| compound | space group | system | method | remark | result | experimental value |
|---|---|---|---|---|---|---|
| Cd<sub>3</sub>Hg<sub>3</sub>Se<sub>2</sub>Te<sub>4</sub> | No. 21 | - | DFT-PBEsol | - | atomic volume 32.3 Å^3/atom | - |
| ordered Sr<sub>0.5</sub>Ca<sub>0.5</sub>SbO<sub>2</sub>Cl | No. 38 | - | DFT (r2SCAN) | - | calculated electronic band gap 3.68 eV | - |
| Mo2Si3C5 | R3m | -1% biaxial strain in the (0001) plane | DFT-PBEsol | - | density of states within about 0.2 eV of the Fermi energy 0.367 states/eV per atom; E(ε) − E(0) 3.158 meV/atom; avg. in-plane stress (+ = tension) -4.779 GPa | - |
| orthorhombic copper metagermanate | - | biaxial ε<sub>∥</sub> = +0.5%, (001) plane | r2SCAN+D3(BJ) | not the ground state | lattice parameter a 8.291 Å; cell parameter along the b axis 2.952 Å; unit cell dimension c 4.819 Å; density 5.187 g/cm^3; ⟨d<sub>NN</sub>⟩ 1.789 Å; smallest first-neighbour distance of copper 1.935 Å | CuGeO3 (Pmma): a = 8.475, b = 2.943, c = 4.802 Å (on the paper's own axes); unstrained CuGeO3 (Pmma): density 5.11 g/cm³ |
| B<sub>4</sub>InZr<sub>3</sub> | No. 47 | - | DFT (r2SCAN) | - | electron-phonon mass enhancement parameter λ 0.438; electronic mean free path at T = 300 K 6.372 nm | - |
| AgCNO | No. 63 | - | HSE06+D3 | - | cell parameter along the b axis 10.82 Å; unit cell dimension c 5.857 Å; density 3.910 g/cm^3; ⟨d<sub>NN</sub>⟩ 1.432 Å; average distance d<sub>avg</sub> from Ag to the 2 nearest atoms 2.155 Å | a = 3.88, b = 10.752, c = 5.804 Å (crystal structure redetermination, on the paper's own axes), density 4.107 g/cm³ (orthorhombic, single crystal, X-ray density, X-ray diffraction) |
| ordered SnS<sub>0.2</sub>Se<sub>0.8</sub> | No. 139 | - | DFT-PBEsol | - | min. optical phonon freq. at Γ (imag. as negative) -40.90 cm⁻¹ | - |
| AuBr | C2/m | on the lattice of AuI | rev-vdW-DF2 | without LO-TO splitting | maximum zone-center phonon frequency (no LO-TO splitting) 201 cm⁻¹ | - |
| MgZnO2 | P4/mmm | at 15 GPa | rigid-ion Morse (force field) | - | atomic volume 8.7 Å^3/atom | - |
| Ta3In | P4/mmm | +2.4% biaxial strain in the (100) plane | rev-vdW-DF2 | - | density of states within about 0.2 eV of the Fermi energy 0.580 states/eV per atom; avg. Fermi velocity v<sub>F</sub> 3.535 10⁵ m/s; E(ε) − E(0) 14.12 meV/atom; avg. in-plane stress (+ = tension) 4.843 GPa | - |
| GaSc<sub>2</sub>Ti | No. 123 | - | DFT-PBEsol | without LO-TO splitting | maximum zone-center phonon frequency (no LO-TO splitting) 228 cm⁻¹ | - |
| V2CGe | R-3m | - | SG4 | - | heat of formation -0.52 eV per atom | - |
| titanium | No. 191 | +0.75% uniaxial deformation along [0001] | HSEsol | - | min. optical phonon freq. at Γ (imag. as negative) 140.5 cm⁻¹ | - |
| AsBa<sub>4</sub>BiSb<sub>2</sub>Zn<sub>2</sub> | No. 6 | - | DFT-PBEsol | without LO-TO splitting | maximum zone-center phonon frequency (no LO-TO splitting) 187 cm⁻¹ | - |
| CMoSiTi | No. 25 | - | DFT-PBEsol | - | Debye temperature Θ<sub>D</sub> from the average sound velocity 523.0 K | - |
| Nb<sub>3</sub>Si<sub>2</sub> | No. 127 | - | DFT-PBEsol | - | lattice parameter a 6.702 Å; unit cell dimension c 3.476 Å; density 7.125 g/cm^3; ⟨d<sub>NN</sub>⟩ 2.529 Å | - |
| HfO<sub>8</sub>Zn<sub>6</sub> | No. 225 | - | DFT-PBEsol | doubtful | static dielectric constant ε<sub>0</sub> 27.4 | - |
| Al3GaC2O2 | Fmm2 | +1.6% uniaxial strain along [010] | r2SCAN+SOC | - | atomic volume 11.5 Å^3/atom | - |
| Pb4S6SeTe | R3m | on the lattice of Sn4S6SeTe | rev-vdW-DF2 | - | density of states within about 0.4 eV of the Fermi energy 0.407 states/eV per atom | - |
| ordered AuGaTe<sub>1.5</sub>Se<sub>0.5</sub> | No. 5 | biaxial ε<sub>∥</sub> = -1.2%, (001) plane | r2SCAN+D3(BJ) | - | E(ε) − E(0) 1.862 meV/atom; avg. in-plane stress (+ = tension) -0.897 GPa | - |
| BaLaO<sub>6</sub>RuSr | No. 146 | +3% uniaxial deformation along [11-20] | DFT-PBEsol | not the ground state | atomic volume 15.0 Å^3/atom | - |
| Zr4P2SeS3 | Pm | - | HSE03+SOC | - | density of states within about 0.4 eV of the Fermi energy 0.286 states/eV per atom | - |
| Al<sub>2</sub>As<sub>2</sub>BiGa | No. 8 | - | PET-OMat-S (machine-learned potential) | without LO-TO splitting | maximum zone-center phonon frequency (no LO-TO splitting) 339 cm⁻¹ | - |
| trilithium niobate | No. 139 | at a pressure of 3 GPa | DFT (r2SCAN) | - | min. optical phonon freq. at Γ (imag. as negative) -88.49 cm⁻¹; orientationally averaged electronic relative permittivity ε<sub>r</sub>,∞ 4.546; long-wavelength index of refraction (isotropic average) 2.132 | - |